Compound; Space group; Case; Theory; Remark; Calculated energy band gap [eV]; measured
zinc-blende AlP(110) surface; -; film 9.7 angstroms in thickness; SCAN; -; 1.30; bulk AlP (zincblende, F-43m): band gap = 2.43 eV (300 K, indirect)
CdHg2STe2(11-20) surface; P3m1; film 9.1 angstroms in thickness; PBE; -; 0.93; -
PtSiS(001) surface; P2_13; film 11.7 angstroms in thickness; HSE06@PBE; -; 1.15; -
ordered LiTa0.25Nb0.75O3; R3; -; HSE06; -; 4.93; LiTa0.25Nb0.75O3 (alloy, R3c): band gap = 4.1 eV (diffuse reflectance)
CdCl2-type CdBr2; -; -; HSEsol; -; 3.89; band gap = 4.5 eV
AuCuSn2(11-20) surface; P-3m1; film 6.5 angstroms in thickness; PBE; -; 0.00; -
Li; -; (11-20) film, about 8 Å thick, with Sc for the outermost Li; r²SCAN; -; 0.00; -
scacchite (MnCl2); R-3m; -; LDA; not the ground state; 1.20; -
Na3Bi; Fm-3m; (110) surface, 13.4 Å film; HSE06; doubtful: the gap is so narrow that the bands may be crossed or inverted; 0.09; Na3Bi (bilayer (two triple layers), (001) oriented, P63/mmc): band gap = 0.41 eV (few layers, film, 2 layers, 5 K, scanning tunnelling spectroscopy)
Pb2TeS; P4/mmm; -; HSEsol; -; 0.42; -
MgZn2Se3; Imm2; (010) surface, 12.2 Å film; HSE06@PBE; -; 2.94; -
Ga2AlAs3; Pm; -; revPBE+D3(BJ); -; 0.92; -
InGa2N3(100) surface; Cmc2_1; film 5.0 angstroms in thickness; HSE06@PBE; -; 2.22; -
Ga4C3; R-3m; -; PBE; -; 0.21; -
hexagonal-diamond Ge; P63/mmc; (10-11) surface, 17.1 Å film, hydrogen-capped; MS2; -; 0.62; -
ordered GaSe0.5S0.5; P6_3mc; nanosheet, number of layers: 4; HSE06@PBE; -; 1.99; -